Simulation summary

| compound | symmetry | system | method | remark | highest Γ-point phonon frequency [cm^-1] | lab value |
|---|---|---|---|---|---|---|
| Sr2OPo | P4/nmm | - | PET-MAD-S 1.6 (machine-learned potential) | without LO-TO splitting | 392 | - |
| Cu$_2$SrO$_2$ | I4$_1$/amd | -1% uniaxial strain along [001] | DFT-PBEsol | without LO-TO splitting | 621 | - |
| alpha-Ti | P6$_3$/mmc | +1% uniaxial strain along [11-20] | MEAM (force field) | without LO-TO splitting | 256 | - |
| Cd2Zn2SeTe3 | Pmm2 | - | PET-OMat-S (machine-learned potential) | without LO-TO splitting | 177 | - |
| CsCuC2 | P4/mmm | - | MACE-MPA-0 (machine-learned potential) | without LO-TO splitting | 1903 | CsCuC2 (P42/mmc): highest zone-centre phonon = 1945 cm⁻¹ (powder, Raman) |
| Li3ScBi2 | P-3m1 | - | DFT (r2SCAN) | without LO-TO splitting | 386 | - |
| TiNbGe$_2$ | P2/m | - | hybrid DFT (HSE06) | without LO-TO splitting | 304 | - |
| PdF$_4$ | Fdd2 | - | DFT-PBEsol | without LO-TO splitting | 660 | - |
| Co$_2$ZrSr | P4/mmm | - | MACE-MPA-0 (machine-learned potential) | without LO-TO splitting | 167 | - |
| Pb$_2$SnO$_4$ | P1 | +4.5% biaxial strain in the (001) plane | r2SCAN+rVV10 | without LO-TO splitting | 631 | - |
| TaRuNiAl | F-43m | - | DFT (r2SCAN) | without LO-TO splitting | 299 | - |
| Al$_4$RuZr$_5$ | P4/mmm | - | PET-MAD-S 1.6 (machine-learned potential) | without LO-TO splitting | 305 | - |
| Sn$_8$AuAg | C222 | +1% biaxial strain in the (100) plane | DFT-PBEsol | without LO-TO splitting | 144 | - |
| Na$_2$RbP | Pmmn | - | PET-OMAD-S (machine-learned potential) | without LO-TO splitting | 225 | - |
| Mg$_4$RbSb$_3$ | P4/mmm | at 4 GPa | DFT (r2SCAN) | without LO-TO splitting | 300 | - |
| Be$_4$Te$_3$Se | Amm2 | - | r2SCAN+D3(BJ)-ATM | without LO-TO splitting | 529 | - |